| Formula | Space group | Method | Volume per atom [Å3/atom] | experimental value |
|---|---|---|---|---|
| BaPb2P2 | P63/mmc | rev-vdW-DF2 | 33 | - |
| TlRuF6 | R-3 | r2SCAN+rVV10 | 15 | - |
| ZnPN | Cc | HSEsol | 13 | - |
| BaSF | C2/m | DFT-r2SCAN | 23 | volume = 22.68 Å³/atom (293 K, diffraction) |
| Ba2Ni3C6 | P-3m1 | r2SCAN+rVV10 | 15 | - |
| Rb2CuMnO4 | I-4 | DFT-PBE | 17 | - |
| KV2HO2 | P-3m1 | DFT-r2SCAN | 10 | - |
| TaTe2Br6 | P-1 | r2SCAN+rVV10 | 33 | volume = 32.77 Å³/atom (diffraction) |
| Zr6FeGa2 | P-62m | DFT-r2SCAN | 20 | - |
| Pb(AsF6)F | P-1 | r2SCAN+rVV10 | 13 | volume = 13.17 Å³/atom (diffraction) |
| TiMnGa | P-62m | DFT-r2SCAN | 15 | - |
| Li2CdSi | Pmma | DFT-r2SCAN | 16 | - |
| LiNi2Ga | I4/mmm | DFT-PBE | 12 | - |
| kieserite (MgSO4·H2O) | - | r2SCAN+rVV10 | 10 | volume = 9.89 Å³/atom (diffraction) |
| Cs2Ag2Cl5 | P4/mmm | r2SCAN+rVV10 | 30 | - |
| CsGdZnTe3 | Cmcm | DFT-r2SCAN | 37 | volume = 35.98 Å³/atom (153 K, diffraction) |
| LiCrTe2 | P-3m1 | DFT-r2SCAN | 24 | - |
| FeCo2PdN | P4/mmm | DFT-r2SCAN | 11 | - |
| BaRhSi | P4/nmm | optB86b-vdW | 27 | - |
| Hg7Si16O32Cl14 | P-1 | r2SCAN+rVV10 | 18 | - |
| PtAu2Cl4 | C2/m | r2SCAN+D4 | 24 | - |
| SnP7 | P-3 | DFT-r2SCAN | 27 | - |
| K2RuNbO6 | P4/mmm | DFT-r2SCAN | 12 | - |
| GeH4 | I41/amd | r2SCAN+rVV10 | 9 | - |
| Li5CuSe3 | Imm2 | DFT-r2SCAN | 17 | - |
| GeS2 | P42/nmc | HSEsol | 23 | GeS2 (I-42d): volume = 22.88 Å³/atom (diffraction) |
| Tm3S4 | Pm-3m | DFT-PBE | 23 | - |
| CsLaHf2O6 | Pmc21 | DFT-r2SCAN | 14 | - |
| tetragonal KN3 | - | DFT-r2SCAN | 16 | volume = 16.62 Å³/atom (diffraction) |
| RbLiSiF6 | P-31c | DFT-r2SCAN | 15 | - |
| BiCu2In3Te4 | I-4m2 | DFT-HSE06 | 32 | - |
| ScNiAl4 | Cmcm | DFT-PBE | 16 | - |